At the WC level, Cu2S (cuprous sulfide) [Pn-3m] shows a mean electron effective mass of 0.22 electron masses.
According to MACE-MPA-0 (machine-learned potential), Al2NdBO6 [R32] (remark: not the ground state) has a volume of 10.1 Å³ per atom.
At the WC level, MoNbTa2P4 [P3m1] (+3% isotropic strain within the (0001) plane) shows a volume of 15.9 Å³ per atom.
At the RPBE level, SnInAg2 [P3m1] (remark: doubtful: it includes the strain energy of another functional's geometry) shows a formation energy of 0.14 eV per atom.
According to PBE+U, Zn4InMnO7 [P63/mmc] has a lattice constant a of 3.372 Å and a lattice constant c of 32.88 Å.
According to EAM (force field), CsCl-type nickel monoaluminide (-0.75% isotropic strain within the (001) plane) (remark: without LO-TO splitting) has a highest zone-center phonon frequency of 327 cm⁻¹.
At the DFT-LDA level, FeZnO2 [P4/mmm] shows a net magnetic moment of 1.01 μB per atom.
According to HSE06@PBE, Ge3Hf3N8 [P-6] (-3% biaxial strain in the (0001) plane) has a theoretical smallest direct gap of 2.675 eV.
When KNbO3 (perovskite, Amm2) at ambient pressure is measured, the bulk modulus is 138 GPa. According to DFT (PBEsol), rhombohedral KNbO3 [R3m] (at 2 GPa) has a bulk modulus of 150 GPa.
As measured, unstrained BN (F-43m) has a volume of 5.91 Å³/atom (diffraction). According to GFN1-xTB (tight binding), w-boron nitride [P63mc] (-0.75% isotropic strain within the (0001) plane) has a volume of 5.8 Å³ per atom.
In the lab, unstrained Co2SiO4 (Pnma) shows a volume of 10.51 Å³/atom (55 K, diffraction). According to DFT (PBEsol), gamma-cobalt(II) orthosilicate (+0.8% isotropic strain within the (110) plane) has a volume of 9.4 Å³ per atom.
According to MACE-MPA-0 (machine-learned potential), Zr2LaKO6 [Amm2] has a lowest optical phonon at the zone centre (negative if imaginary) of -35.38 cm⁻¹.
According to DFT (PBE), SnGe3Si8 [P3m1] has a lattice constant a of 3.979 Å, a lattice constant c of 19.55 Å, a density of 3.478 g/cm³, a mean distance to the nearest neighbour of 2.411 Å, a shortest distance from Sn to its first shell of neighbours of 2.519 Å and a longest distance from Sn to its first shell of neighbours of 2.611 Å.
According to GW (G0W0 from PBE), AlBaSiH [P3m1] (+2% isotropic strain within the (10-10) plane) (remark: doubtful: the step to a band edge, which was taken from another method's bands, may not hold here) has a theoretical band gap of 1.04 eV.
According to GW (G0W0 from PBE), SnHfZnMgO6 [R3] has a theoretical band gap of 4.90 eV.
According to DFT (PBE), NbW [I41/amd] (-2% biaxial strain in the (110) plane) has a density of states at the Fermi level of 0.645 states/eV per atom, an energy relative to the unstrained cell of 14.49 meV/atom and a mean in-plane stress, positive in tension of -7.085 GPa.
According to PET-MAD-S 1.6 (machine-learned potential), delta1-molybdenum mononitride (remark: without LO-TO splitting) has a highest zone-center phonon frequency of 392 cm⁻¹.
According to DFT (PBEsol), Co3Ge2Se2 [R-3m] has a density of states within about 0.2 eV of the Fermi level of 0.661 states/eV per atom.
According to rVV10, a two-dimensional crystal of BiSb3Se3Te3 (remark: doubtful) has an ionization potential of 5.60 eV.
At the RPBE level, calcite-type sodium nitrate (-3% isotropic strain within the (0001) plane) shows an energy relative to the unstrained cell of 4.560 meV/atom and a mean in-plane stress, positive in tension of -1.697 GPa.
According to PBE+U, Ni9Na5O16 [P2/m] has a lattice constant a of 5.156 Å, a lattice constant b of 11.63 Å, a lattice constant c of 5.484 Å and a β of the conventional cell of 109.0 °.
According to DFT (PBE), NaLaHfNbO6 [F-43m] has a density of states within about 0.2 eV of the Fermi level of 0.278 states/eV per atom.
According to PBE+D3(BJ), Zr2Hf2S3Se5 [P3m1] (+1% isotropic strain within the (0001) plane) has a theoretical band gap of 0.28 eV.
According to HSE03, ZrGe2SiO8 [Cmm2] has a theoretical band gap of 3.86 eV.
According to PBE+D3(BJ), Mg4SSeTe2 [Amm2] (remark: doubtful: it includes the strain energy of another functional's geometry) has an energy relative to the Pmm2 order of 5.283 meV/atom.
At the r²SCAN+D3(BJ) level, HBr [I4mm] shows a theoretical smallest direct gap of 4.780 eV.
At the PBE+D3(BJ) level, PtWS4 [C2/m] (P = 3 GPa) shows a theoretical band gap of 0.33 eV.
At the DFT (PBE) level, V2Ti2ZrN5 [Immm] (+0.5% isotropic strain within the (001) plane) shows a longest distance from Ti to its first shell of neighbours of 2.221 Å and a strain normal to the (001) plane of -0.336 %.
As measured, CaF2 (Fm-3m) at ambient pressure has a band gap of 12.6 eV. According to HSE06@PBE, CaF2 [P42/mnm] (at 2.5 GPa) has a theoretical band gap of 9.27 eV.
As measured, SnO2 (P42/mnm) has a band gap of 3.5 eV (n-type electrode). According to TPSS, SnO2 (stannic oxide) [P3221] has a theoretical band gap of 1.96 eV.
At the DFT (PBE) level, Li6CTe [P-6m2] shows a density of states within about 0.2 eV of the Fermi level of 0.109 states/eV per atom, an elastic constant C11 of 5.12 GPa, an elastic constant C12 of 87.79 GPa, an elastic constant C13 of 1.31 GPa, an elastic constant C33 of 76.48 GPa and an elastic constant C44 of 6.56 GPa.
According to DFT (PBE), PbCsClI2 [Pmmm] (P = 3 GPa) (remark: doubtful) has a mean electron effective mass of 0.34 electron masses.